First-principles data

zirconium germanate in Cmmm
functional: DFT-PBE
computed direct band gap: 1.298 eV

BiSbSe2Te in R3m
functional: DFT-HSE06
computed direct band gap: 0.695 eV
observed: BiSbSe2Te (tetradymite solid solution, R-3m): band gap 0.3 eV (77 K, scanning tunneling spectroscopy)

CsLuTi2O6 in Amm2
functional: DFT-PBEsol
computed direct band gap: 3.248 eV

HfPt3S8 in C2/m, at the lattice parameters of HfPt3Se8
functional: PBE+D3(BJ)
computed direct band gap: 1.030 eV

HfPtS2Se2 in P3m1, uniaxially strained by +2% along [1-100]
functional: LDA (VWN)
computed direct band gap: 1.092 eV

ReO3-type aluminum fluoride, under biaxial strain of +1% in the (001) plane
functional: GW (G0W0@PBE)
computed direct band gap: 13.19 eV
observed: unstrained AlF3 (R-3c): band gap 11.0 eV (approximate value)

In4Te2SeS in Cm, under biaxial strain of -1.5% in the (100) plane
functional: HSE06@PBE
computed direct band gap: 1.049 eV

Al2CS in R3m, under biaxial strain of -3.6% in the (0001) plane
functional: DFT-PBEsol
computed direct band gap: 1.476 eV

Y2HfTiO7 in Cm, at 10 GPa
functional: DFT-r2SCAN
computed direct band gap: 3.401 eV

GeSiO4 in C2/m, at a pressure of 3 GPa
functional: HSE06@PBE
computed direct band gap: 5.110 eV

BeSO4 in I-4, -3% uniaxial strain along [110], other dimensions held
functional: HSE06+D3(BJ)
computed direct band gap: 9.324 eV

fluorite zirconia, at a pressure of 9 GPa
functional: PBE0
computed direct band gap: 6.288 eV
observed: ZrO2 (monoclinic, P21/c) at ambient pressure: smallest direct gap 5.3 eV (electron energy loss spectroscopy)

ScGa2AlO6 in R3
functional: DFT (LDA)
computed direct band gap: 4.082 eV

RbZn2BO3F2 in R32
functional: mBJ
computed direct band gap: 6.812 eV

LaBiFe2O6 in R3, ε_biax = -4.5% in the (11-20) plane, all other strains zero
functional: DFT-PBE
computed direct band gap: 0.413 eV
observed: unstrained LaBiFe2O6 (orthorhombic perovskite, Pnma): band gap 2.17 eV (ceramic, UV-Vis-NIR diffuse reflectance)

Hf2ZrS2Se4, two-dimensional (2D) nanosheet
functional: HSE06@PBE
computed direct band gap: 2.491 eV